Calculated properties

[r²SCAN] Cl (P2_1/c, no. 14): theoretical bandgap = 2.50 eV
[MS1] Ga1 In3 Mg4 (P4/mmm, no. 123): theoretical bandgap = 0.00 eV
[PBEsol+U] Hf1 Mg4 O8 Ti1 (P-1, no. 2): theoretical bandgap = 3.38 eV
[HSE] Co4 Hf3 Ir4 Rh1 (P2/m, no. 10), on the lattice of Ti3RhCo4Ir4: theoretical bandgap = 0.00 eV
[GGA-PBEsol] CuAg6Bi2 (P-62m), on the lattice of CuAg6Sb2: theoretical bandgap = 0.00 eV
[PBEsol0] B3 Ba5 F1 O9 (Cm, no. 8): theoretical bandgap = 5.82 eV [measured: B3 Ba5 F1 O9 (orthorhombic, Sr5(BO3)3F type, Pnma): optical gap = 5.3 eV (single crystal, 300 K, optical absorption)]
[MS2] Se1 Zn1 (P6_3mc, no. 186), started as P63mc (form 1): theoretical bandgap = 1.68 eV [measured: Se1 Zn1 (F-43m): band gap = 2.6 eV (300 K)]
[OFR2] Mo2 O8 Pb1 Sr1 (I-4, no. 82), +1.6% uniaxial strain along [001], other dimensions held: theoretical bandgap = 3.03 eV
[DD-PBE0] C4H2N10O7 (Pc, no. 7), at 1.5 GPa: theoretical bandgap = 4.30 eV
[HSE] H1 I1 O1 Sr1 (C2/m, no. 12), on the lattice of SrHOBr: theoretical bandgap = 5.43 eV
[HSE] Cu4 Ge2 Hg1 S2 Se6 Zn1 (Cm, no. 8), +1.5% biaxial strain in the (001) plane: theoretical bandgap = 0.76 eV
[HSE] In2Te (P63/mmc): theoretical bandgap = 0.00 eV
[r²SCAN+rVV10] Al4 Ga1 N8 Sc3 (Cm, no. 8), +1% biaxial strain in the (010) plane: theoretical bandgap = 3.57 eV
[GGA-PBEsol] Ga1 O1 Se1 (P1, no. 1): theoretical bandgap = 0.00 eV
[mBJ] O3 Sn1 Sr1 (Imma, no. 74): theoretical bandgap = 3.45 eV [measured: O3 Sn1 Sr1 (Pnma): optical gap = 4.1 eV (roughly, an indirect gap, at an unstated temperature)]
[SCAN+rVV10] As4 B3 Ga3 Sb2 (P3m1, no. 156) (remark: doubtful: the gap is so narrow that the bands may be crossed or inverted): theoretical bandgap = 0.08 eV
[rVV10] Bi1 Cu1 Se1 Te1 (R-3m, no. 166): theoretical bandgap = 0.26 eV
[HSE] Au2 O4 P1 Tl1 (I-42m, no. 121), on the lattice of KAu2PO4: theoretical bandgap = 1.71 eV
[HSE] Cl1 N1 (P-1, no. 2): theoretical bandgap = 4.40 eV
[HSEsol] Al2 Co6 Mg3 Si1 (Immm, no. 71): theoretical bandgap = 0.00 eV
[HSE] Ga1 O1 Sc3 (C2/c, no. 15): theoretical bandgap = 0.00 eV
[HSE06+D3(BJ)] C7H7ClO4 (P-1, no. 2): theoretical bandgap = 3.79 eV
[PBEsol+DMFT] Cr1 I6 Mn2 (C2/m, no. 12), +1% biaxial strain in the (001) plane: theoretical bandgap = 1.16 eV
[HISS+SOC] C7H3F2As (P2_1/m, no. 11): theoretical bandgap = 3.13 eV
[PBEsol+DMFT] Fe4 Ni1 Pt5 (P4/mmm, no. 123), at 3 GPa: theoretical bandgap = 0.00 eV
[HSEsol] Ca2 Ni2 O5 (P4/mmm, no. 123), +3.6% biaxial strain in the (110) plane (remark: doubtful): theoretical bandgap = 0.70 eV
[WC] Ga2 N4 Sc1 Y1 (Pmm2, no. 25): theoretical bandgap = 1.13 eV
[HSE] Hf1 Mo1 O10 W2 (Cm, no. 8): theoretical bandgap = 0.00 eV
[CAM-B3LYP] Cs1 F6 La1 Pb1 (P3, no. 143), P3 order with 60% unlike pairs: theoretical bandgap = 9.70 eV
[MN12-L] Au2 Pd1 Ta1 (Pmmn, no. 59): theoretical bandgap = 0.00 eV
[HISS] Fe5 Zn1 (Cmmm, no. 65) (remark: doubtful: it relaxed to a cell whose proportions differ from the given one's by over 8%): theoretical bandgap = 0.00 eV
[HSE12s] Ni2 Te6 V1 (C2/m, no. 12), at 1.5 GPa: theoretical bandgap = 0.00 eV